Calculated properties

Calculations on CuCo2La3Tm12 [P-62m, No. 189] with PBE (remark: 4f levels left out) yield a computed Eg sampled on the k-grid (possibly larger than the full-zone gap, set to 0 when less than 0.1 eV) of 0.00 eV.

With GLLB-SC, we obtain for ordered Ge0.75Si0.25O2 [C2/m, No. 12] (-0.8% [001] uniaxial strain) a computed Eg of 4.49 eV.

Calculations on InLiCs2Br6 [Fm-3m, No. 225] (under an applied pressure of 1.5 GPa) with PBEsol yield a lattice parameter a of 10.58 Å, a volumetric mass density of 4.861 g/cm³, a nearest-neighbor distance averaged over all atoms of 2.860 Å and an average distance from the Li site to its 6 nearest neighbors of 2.637 Å.

As measured, unstrained SiC (4H, P63mc) has a band gap of 3.2 eV (scanning tunnelling spectroscopy). Calculations on 4H-SiC (uniaxial ε_[0001] = +1%, ε⊥ = 0) with r2SCAN yield a computed Eg of 2.54 eV.

When TaC (Fm-3m) is measured, a = 4.455 Å (face-centred cubic) and the density is 14.53 g/cm³ (rock-salt (B1), X-ray diffraction). Calculations on rocksalt TaC with PBE yield a lattice parameter a of 4.479 Å, a volumetric mass density of 14.26 g/cm³ and a nearest-neighbor distance averaged over all atoms of 2.240 Å.

Calculations on ordered Si0.5Sn0.5 [Imm2, No. 44] with LDA yield a cell volume per atom of 26.2 Å³/atom.

With PBE, we obtain for ordered Cd0.5Mg0.5S0.5Se0.5 [P3m1, No. 156] a formation energy from the elements of -0.98 eV/atom.

With PBE+U, we obtain for CuNiTi2F11 [C2/m] a lattice parameter a of 8.797 Å, a unit-cell parameter b of 6.464 Å, a c of 7.534 Å and a lattice angle β of the conventional cell of 117.4 deg.

Calculations on InB3N2P2 [Pmm2, No. 25] with PBE+D3(BJ) yield a volumetric mass density of 3.433 g/cm³, a nearest-neighbor distance averaged over all atoms of 1.650 Å, a lattice parameter a of 3.116 Å, a unit-cell parameter b of 6.560 Å, a c of 5.615 Å and an average distance from the In site to its 2 nearest neighbors of 1.942 Å.

Calculations on In3As2Sb [Cm, No. 8] with r2SCAN yield a cell volume per atom of 30.7 Å³/atom.

Calculations on TiSiC2 [P3m1] with LDA yield a DOS within ~0.4 eV of EF of 0.452 states/eV per atom.

With PET-OMat-S (machine-learned potential), we obtain for TiWO5 [Amm2] (+1.2% biaxial strain in the (001) plane) a ΔE vs. the undeformed cell of 5.833 meV atom⁻¹ and a mean in-plane stress (negative in compression) of 5.679 GPa.

With PET-OMat-S (machine-learned potential), we obtain for ordered W0.5Mo0.5N [P63/mmc, No. 194] ((0001) in-plane biaxial strain of +1.5%) a cell volume per atom of 10.4 Å³/atom.

With PBE, we obtain for Mg2ScTaO6 [Pmm2] (remark: without LO-TO splitting) a maximum zone-center phonon frequency (no LO-TO splitting) of 831 1/cm.

Calculations on Y2PCl3 [P4/mmm, No. 123] ((100) in-plane biaxial strain of -1.5%) with PBE yield a DOS within ~0.2 eV of EF of 0.217 states/eV per atom, a ΔE vs. the undeformed cell of 6.207 meV atom⁻¹ and a mean in-plane stress (negative in compression) of -2.537 GPa.

With GFN1-xTB (tight binding), we obtain for ordered WS1.5Se0.5 [P-3m1, No. 164] ((0001) in-plane biaxial strain of +1.2%) a ΔE vs. the undeformed cell of 3.531 meV atom⁻¹ and a mean in-plane stress (negative in compression) of 2.634 GPa.